Simulation summary

At the r²SCAN level, B1 Re1 W2 in Pnma, No. 62 shows a net spin moment of 0.00 μ_B/atom.

At the PBEsol against the same structure level, As1 Cd1 Cs1 in P63/mmc, No. 194 (compare: structure) shows a PBEsol energy above the lower-energy polymorph reported for this attempt of 42 meV/atom.

According to r²SCAN, Au2HgIn2Sn in R3m has a K0 of 67 GPa.

At the PBE level, ZrCoBi in F-43m shows a computed band gap of 0.99 eV.

According to r²SCAN, HfTiN2 in P4/nmm has a G-modulus of 171 GPa and a tensile modulus of 422 GPa.

At the r²SCAN level, ordered Cs0.5Rb0.5MgF3 in Fm-3m, No. 225 shows an average volume per atom of 14.0 Å³ per atom.

According to HSE06, La1 Lu1 O3 in C2/m, No. 12 has a computed minimum vertical gap between the valence and conduction bands of 5.47 eV and a theoretical density of 8.30 g cm⁻³. Measurements on La1 Lu1 O3 (perovskite, Pnma) find an optical gap of 5.6 eV.

According to r²SCAN, B1 Cs2 F6 Na1 in Fm-3m, No. 225 has an average volume per atom of 14.9 Å³ per atom.

According to r²SCAN, As4 Mo4 Ru1 Ti1 in P4/m, No. 83 has a maximum on-site magnetic moment of 1.31 μ_B, a magnetization of 0.21 T, a Fermi-level spin polarization magnitude of 11 % and an energy gain of the FM state over the most stable alternative spin configuration of 10.1 meV per magnetic atom.

According to PBE, K2 O1 S2 Ti1 in Cmc21, No. 36 (NM calculation) has a computed band gap of 2.37 eV.

According to r²SCAN, Bi1 Ni1 Rh1 in Pnma, No. 62 has a K0 of 133 GPa.

According to r²SCAN, Mg2 Pb1 Rh2 Zn3 in P63/mmc, No. 194 (NM calculation) has a formation enthalpy of -0.21 eV atom⁻¹.

According to r2SCAN+U, Co1 Ir1 O6 Pt2 in Imma, No. 74 has a computed band gap of 0.00 eV.

According to r²SCAN, Ir1 Si1 V1 in F-43m, No. 216 has a net spin moment of 0.00 μ_B/atom.

According to HSE06, Hg2TeI2 in Cc has a net spin moment of 0.00 μ_B/atom.

According to r2SCAN+rVV10, As1 Be1 Ga1 Te1 in R3m, No. 160 has a formation enthalpy of -0.44 eV atom⁻¹.

At the r²SCAN level, Ba1 Sn2 in P-3m1, No. 164 shows a K0 of 37 GPa.

According to r2SCAN+D4, ordered PtBr0.5Cl1.5 in P21, No. 4 has an average volume per atom of 24.5 Å³ per atom.

According to PBE0, Al1 B1 Be1 O4 in R3, No. 146 has a formation enthalpy of -2.83 eV atom⁻¹.

According to r2SCAN+U, Sr7Cr2O11 in I4/mmm has a formation enthalpy of -2.85 eV atom⁻¹.

According to PBE, Al2 Ce1 Eu1 O6 in Fm-3m, No. 225 has a net spin moment of 0.70 μ_B/atom.

At the PBEsol level, ordered Na0.5Li0.5BeN in Aea2, No. 41 (compare: mixture) shows a DFT energy gap at the PBEsol level of 1.03 eV.

According to r²SCAN, F6 Li2 Ti1 in P-31m, No. 162 has a theoretical density of 3.23 g cm⁻³, a formation energy ΔEcp relative to the most competing phases of -51 meV/atom and a cohesive energy per atom of 4.96 eV atom⁻¹.

According to r²SCAN, LiMnF3 in P-1 has a net spin moment of 0.50 μ_B/atom.

At the r2SCAN+rVV10 level, NdCu4Te4 in R-3m (remark: 4f moments left out) shows a net spin moment of 0.00 μ_B/atom.

According to r2SCAN+U, Gd1 O6 Rh1 W1 in P-31c, No. 163 has a computed band gap of 2.06 eV.

At the r2SCANh level, As2 Si1 Sr1 in I-42d, No. 122 shows a net spin moment of 0.00 μ_B/atom.

At the r2SCAN+rVV10 level, B2 Eu1 F6 O1 in P1, No. 1 shows an average volume per atom of 10.9 Å³ per atom.

According to r²SCAN, TaBe2C2 in P-3m1 has a G-modulus of 240.5 GPa and a tensile modulus of 553 GPa.

According to vdW-DF3-opt2, Cl3 Er1 in C2/m, No. 12 has an average volume per atom of 28.8 Å³ per atom.

At the r2SCAN+rVV10 level, Na4 O3 Rb2 in R-3m, No. 166 shows a K0 of 17 GPa.

According to r²SCAN, Cl4 Ta1 in C2/m, No. 12 has an average volume per atom of 26.2 Å³ per atom. When it is measured, the volume is 24.57 Å³/atom (diffraction).